Calculated properties

HSE06 hybrid DFT predicts that magnesium orthotellurate (Mg3TeO6) in R-3, rhombohedral has a calculated band gap of 5.16 eV.
HSE06 hybrid DFT predicts that K4HfS4 in P42/nmc, tetragonal has a calculated band gap of 4.27 eV.
r2SCAN+rVV10 predicts that Dy2AgO4 in Cmce, orthorhombic (remark: 4f levels left out) has a calculated band gap of 0.25 eV.
HSE06 hybrid DFT predicts that Ga2TeSe2 in Cc, monoclinic has a calculated band gap of 1.31 eV.
DD-RSH-CAM with spin-orbit coupling predicts that ordered Hg0.25Cd0.75Se in P-43m, cubic has a calculated band gap of 1.28 eV.
HSE06 hybrid DFT predicts that tapiolite iron(II) tantalate has a calculated band gap of 2.37 eV.
r2SCAN+rVV10 gives FeNbTe2 in P21/c, monoclinic (NM calculation) a calculated band gap of 0.00 eV.
HSE06 with spin-orbit coupling gives galena (PbS) in Fm-3m a calculated band gap of 0.30 eV. Measurements on it find a band gap of 0.41 eV (powder, diffuse reflectance).
DD-r2SCANH with spin-orbit coupling predicts that cubic BZO in Pm-3m, cubic has a calculated band gap of 5.57 eV. Experiment gives BaZrO3 (Pm-3m) a band gap of 5.3 eV (cubic perovskite).
HSE06 hybrid DFT gives Sb2TeI in R-3m, rhombohedral (remark: without spin-orbit coupling) a calculated band gap of 0.00 eV.
r2SCAN meta-GGA predicts that La3Ge5 in Fdd2 has a calculated band gap of 0.00 eV.
HSE06 hybrid DFT predicts that Cu3AsS4 in P-43m, cubic has a calculated band gap of 0.00 eV. In experiments on Cu3AsS4 (Pmn21), the band gap is 1.24 eV.
r2SCAN+U+rVV10 gives Ni7MoO16 in P-1 a calculated band gap of 0.32 eV.
an optimally tuned hybrid with spin-orbit coupling predicts that monoclinic hafnia in P21/c, monoclinic has a calculated band gap of 6.39 eV. Experimentally, it has a band gap of 5.8 eV (monoclinic).
HSE06 hybrid DFT gives defect chalcopyrite cadmium gallium selenide a calculated band gap of 2.44 eV. Measurements on it find a band gap of 2.47 eV (powder, 295 K, diffuse reflectance).
HSE06 hybrid DFT gives RbLuZnSe3 in Cmcm a calculated band gap of 3.13 eV.